Co₃NiSiGe (P3m1, No. 156) by SevenNet-0 (machine-learned potential) (remark: without LO-TO splitting) → top zone-centre optical mode 340 cm⁻¹
beta-silicon nitride (P6₃/m, No. 176), uniaxial strain ε = -2% along [11̄00] by r2SCAN meta-GGA → mean atomic volume 10.3 A^3/atom [measured: unstrained Si3N4 (P63/m): volume = 10.40 Å³/atom (295 K, diffraction)]
Cu₂ThN₂ (copper thorium nitride) (P3̄, No. 147), under an applied pressure of 6 GPa by r2SCAN meta-GGA → lattice parameter a 6.536 Å, lattice parameter c 5.284 Å, crystallographic density D_x 9.865 g/cm^3, average distance from each atom to its closest neighbor 2.050 Å, mean Cu-site bond distance (CN = 2) 1.953 Å
Co-Pt-Ni compound Co₃PtNi₃ (R3m, No. 160), uniaxial strain ε = +1% along [0001] by EAM (force field) → strain energy E_s 0.824 meV per atom, tension-positive uniaxial stress 2.291 GPa
ordered Mg₀.₇₅Zn₀.₂₅O (C2/m, No. 12), (001)-plane biaxial strain: +1.5%, cell clamped out of plane by rigid-ion Morse (force field) → lowest zone-centre optic mode frequency (negative when imaginary) 152.2 cm⁻¹
Cu-Au-In compound Cu₂AuIn (F4̄3m, No. 216), under an applied pressure of 12 GPa by DFT (PBEsol) → mean atomic volume 14.2 A^3/atom
ordered Mg₀.₂₅Cd₀.₅Zn₀.₁₂₅Hg₀.₁₂₅Te (Imm2, No. 44), biaxially strained by +2% in the (001) plane by DFT (PBE) → maximum first-shell bond length around tellurium 2.897 Å, out-of-plane strain ε_⊥ for the (001) orientation -2.589 %
VS₂ (vanadium disulfide), 2D form, uniaxially strained in-plane by +1.5%, normal to a shortest lattice vector by RPBE → electronic density of states near the Fermi level (within about 0.2 eV) 0.283 states/eV per atom, spin polarization P close to the Fermi level -10.87 %, largest local magnetic moment (spin contribution) 0.888 μB
fcc palladium by r2SCAN meta-GGA → B_0 186 GPa [measured: bulk modulus = 189 GPa (fcc)]
W₂MoSi₆ (tungsten molybdenum silicide) (Fmmm, No. 69) by PBE+rVV10L (remark: doubtful) → electronic density of states near the Fermi level (within about 0.2 eV) 0.083 states/eV per atom
Fe-Co-Ni compound FeCoNi (Imm2, No. 44) by DFT (PBE) → electronic density of states near the Fermi level (within about 0.2 eV) 1.133 states/eV per atom, mean Fermi velocity ⟨v_F⟩ 2.449 10⁵ m/s, spin polarization P close to the Fermi level -72.42 %, largest local magnetic moment (spin contribution) 2.582 μB
YScInN₃ (yttrium scandium indium nitride) (P3m1, No. 156) by r2SCAN meta-GGA → calculated E_g^dir 2.455 eV